DFT results

Within GGA-PBEsol, Co5 Ni1 Ta2 Ti2 (P4mm, no. 99) (-1% strain applied along the [001] axis) is found to have a magnetic moment of 0.25 μB per atom.
ordered In₀.₅Ga₀.₅Se (P4/mmm, no. 123) ((001) plane strained biaxially by +4.5%) was studied in GGA-PBEsol, where its V/N equals 23.6 Å3/atom.
Cr2 Sb1 Te1 (P6̄m2, no. 187) ((0001) plane strained biaxially by -2.4%) was studied in r²SCAN, where its V/N equals 21.8 Å3/atom.
Within GGA-PBEsol, Ge11 Sn1 (P3m1, no. 156) is found to have a V/N of 24.1 Å3/atom.
Within GGA-PBEsol, ordered HgSe₀.₂₅Te₀.₇₅ (P4̄m2, no. 115) is found to have a lowest zone-centre optic mode frequency (negative when imaginary) of 14.98 1/cm.
N4 Ti2 V1 Zr1 (P2/m, no. 10) was studied in GGA-PBEsol, where its V/N equals 9.8 Å3/atom.
Cl2 Cu1 Na1 (P4/mmm, no. 123) was studied in PET-OMat-S (machine-learned potential) (remark: without LO-TO splitting), where its maximum zone-center phonon frequency (no LO-TO splitting) equals 264 1/cm.
Ti2HfVSi8 (C222) was studied in PET-MAD-S 1.6 (machine-learned potential), where its lowest zone-centre optic mode frequency (negative when imaginary) equals 149.2 1/cm.
Within MACE-MPA-0 (machine-learned potential), Co6 Ge6 Ti1 (P6/mmm, no. 191) ((112̄0) plane strained biaxially by +1%) is found to have a V/N of 13.3 Å3/atom.
Within PBE+D3(BJ), Bi1 Sb3 Se2 Te4 (Pm, no. 6) is found to have a formation energy from the elements of -0.19 eV atom⁻¹.
ordered Mg₂Sn₀.₂₅Si₀.₂₅Ge₀.₅ (I4/mmm, no. 139) was studied in r²SCAN, where its calculated E_g equals 0.36 eV.
Nb3 O8 Ti1 (Immm, no. 71) (at a pressure of 8 GPa) was studied in r²SCAN, where its longest Nb–neighbour distance in the first coordination sphere equals 2.148 angstrom and its volume change equals -2.984 %.
Within optB86b-vdW, a sheet of Sn2SSe2Te (on the lattice of Zr2SSe2Te) is found to have a calculated E_g of 0.00 eV.
Within LDA, a sheet of YCl is found to have a calculated E_g of 0.00 eV.
Within PBEsol+D3(BJ), As2 In3 P1 (Imm2, no. 44) is found to have a V/N of 26.9 Å3/atom.
Within GGA-PBEsol, In1 O3 Sc1 (R3c, no. 161) (at a pressure of 10 GPa) is found to have a hole effective mass (harmonic mean over directions) of 1.849 m0.
Br2 Ca1 H12 O6 (P321, no. 150) (-1% strain applied along the [0001] axis) was studied in GGA-PBEsol (remark: without LO-TO splitting), where its maximum zone-center phonon frequency (no LO-TO splitting) equals 3513 1/cm.
ordered MnSe₀.₅Te₀.₅ (P2/m, no. 10) was studied in HSE, where its calculated E_g equals 1.21 eV. Experimentally, MnSe0.5Te0.5 (alloy, P63mc) has a band gap of 2.7 eV (film, UV-visible optical transmission).
Within GGA-PBEsol, ordered In₀.₅Al₀.₅N (P3m1, no. 156) (+1.5% strain applied along the [0001] axis) is found to have a lowest zone-centre optic mode frequency (negative when imaginary) of 141.8 1/cm.
ordered Hf₀.₅Ti₀.₅SiC₂ (P3m1, no. 156) (biaxially strained by +3% in the (0001) plane, cell otherwise fixed) was studied in r²SCAN, where its calculated lowest direct bandgap equals 1.406 eV.
Ti3MoN2 (Imm2) (-2% biaxial strain in the (100) plane) was studied in GGA-PBEsol, where its total energy per atom referenced to zero strain equals 9.348 meV/atom and its direction-averaged in-plane stress σ_ip (positive for tension) equals -6.168 GPa.
Co2 Si1 (Fm3̄m, no. 225) was studied in GGA-PBE (remark: without LO-TO splitting), where its maximum zone-center phonon frequency (no LO-TO splitting) equals 414 1/cm.
Cu1 Li1 S1 (P6₃/mmc, no. 194) ((0001) plane strained biaxially by +2%) was studied in GGA-PBE, where its lattice strain perpendicular to the (0001) planes equals -1.867 %.
Zr2GeSiO8 (P-4m2) (+3% biaxial strain in the (100) plane, other dimensions held) was studied in GGA-PBEsol (remark: doubtful), where its hole effective mass (harmonic mean over directions) equals 2.529 m0.
Within r2SCAN+D3(BJ), ordered HgCl₀.₅I₀.₅ (I4mm, no. 107) (+3% strain applied along the [110] axis) is found to have a V/N of 32.9 Å3/atom.
ordered Zr₀.₅Ti₀.₅O₂ (Pmn2₁, no. 31) was studied in r²SCAN, where its calculated E_g equals 2.48 eV. In the lab, Zr0.5Ti0.5O2 (alloy, Pbcn) shows a band gap of 3.65 eV (diffuse reflectance at room temperature).
Al4PAs3 (Fmm2) was studied in PBE0, where its calculated E_g equals 2.77 eV.
Cs1 F6 Rb2 Sc1 (I4/m, no. 87) was studied in GGA-PBEsol, where its V/N equals 20.2 Å3/atom.
Mn2CdZn (P4/mmm) was studied in revTPSS, where its magnetic moment equals 1.69 μB per atom.
Within LDA, Ga1 Mn1 (Pm3̄m, no. 221) (cell parameters taken from MnNi) is found to have a calculated E_g of 0.00 eV.
Within GGA-PBEsol, ordered ZnTe₀.₇₅S₀.₂₅ (Cm, no. 8) is found to have a CBM effective mass of 0.12 m0.
Mn3FeSi4 (R3) (+1.5% shear strain between [0001] and [11-20]) was studied in LDA, where its avg. NN distance r_NN equals 2.244 angstrom, its shortest Mn nearest-neighbour distance equals 2.244 angstrom and its longest Mn–neighbour distance in the first coordination sphere equals 2.743 angstrom.